Calculated properties

We ran WC on trigonal tin silicide (SnSi7) in P3m1 (ε_[1-100] = -0.8%, uniaxial) and found that its calculated band gap is 0.00 eV.
We ran HSE06 on CaRuNiO6 in P312 (remark: doubtful: the run may have ended in a false, metastable or unconverged electronic or spin state) and found that its calculated band gap is 0.00 eV.
We ran HSE06 on rhombohedral In7P2As3Sb2 in R3m and found that its calculated band gap is 0.00 eV.
We ran r²SCAN on gamma-molybdenum monocarbide ((0001) in-plane biaxial strain of -1%) and found that its calculated band gap is 0.00 eV. Measurements on unstrained MoC (phase not stated) find a band gap of 0 eV (a metal, no gap).
When monoclinic potassium indium iodide (K3In2I5) in C2/m is calculated with r²SCAN, the calculated band gap is 2.73 eV.
We ran HSE06 on rock-salt YN in Fm-3m (+0.5% biaxial strain in the (001) plane) and found that its calculated band gap is 1.06 eV. When unstrained YN (Fm-3m) is measured, the band gap is 1.5 eV.
When orthorhombic Al3PSb2 in Imm2 ((001) in-plane biaxial strain of +4.5%) is calculated with LDA, the calculated band gap is 0.66 eV.
When diamond (carbon) is calculated with WC, the calculated band gap is 4.06 eV. Experimentally, it has a band gap of 5.45 eV (diamond, undoped).
When FeSi2 in P4/mmm is calculated with HISS, the calculated band gap is 0.00 eV. Measurements on FeSi2 (β, Cmce) find a band gap of 0.85 eV (direct, approximate).
When tetragonal La2CuGeAl6 in P4mm is calculated with WC, the calculated band gap is 0.00 eV.
When orthorhombic Sc2Co4BCSi2 in Amm2 is calculated with WC, the calculated band gap is 0.00 eV.
We ran HSE06 on monoclinic W3Te5S in Cm and found that its calculated band gap is 1.28 eV.
When Ti2ZrNi4Sb4 in I-42m (+4.5% shear strain between [100] and [001]) is calculated with rev-vdW-DF2, the calculated band gap is 0.65 eV.
When hexagonal Ir-Cu compound IrCu2 in P-62m is calculated with PBEsol, the calculated band gap is 0.00 eV.
When tetragonal hafnium oxide in P42/nmc is calculated with BEEF-vdW, the calculated band gap is 4.78 eV. Measurements on HfO2 (phase not stated) find a band gap of 5.8 eV (approximate value).
We ran r2SCAN+D3(BJ) on rhombohedral GeSbTe3 in R-3 and found that its calculated band gap is 0.36 eV.
We ran vdW-DF-cx on tetragonal Cu-Ag compound Cu8Ag in I4/mmm and found that its calculated band gap is 0.00 eV.
We ran HSE12s on rhombohedral Ga4AlN4P in R3m and found that its calculated band gap is 0.00 eV.
We ran PBEsol on hexagonal Ca-Zn-Al-Sn compound Ca3ZnAl3Sn2 in P-62m and found that its calculated band gap is 0.00 eV.
When PbGeSi3 in R3m (on the lattice of SnGeSi3) is calculated with mBEEF, the calculated band gap is 0.00 eV.
We ran LDA (VWN) on orthorhombic indium monotelluride in Pnnm and found that its calculated band gap is 0.00 eV. Experimentally, InTe (tetragonal TlSe-type, I4/mcm) has a band gap of 0.4 eV (77 K, scanning tunnelling spectroscopy).
We ran HSE06 on tetragonal rubidium thallium chloride (Rb3TlCl4) in I4/mmm ((100) plane strained biaxially by +3%, remaining dimensions unchanged) and found that its calculated band gap is 4.85 eV.
We ran HSEsol on cubic titanium ditelluride in Fd-3m and found that its calculated band gap is 0.00 eV. Experimentally, TiTe2 (P-3m1) has a band gap of 0 eV (metallic, no gap).
When tetragonal Fe-Rh compound FeRh4 in I4/m is calculated with SOGGA (remark: not the ground state), the calculated band gap is 0.00 eV.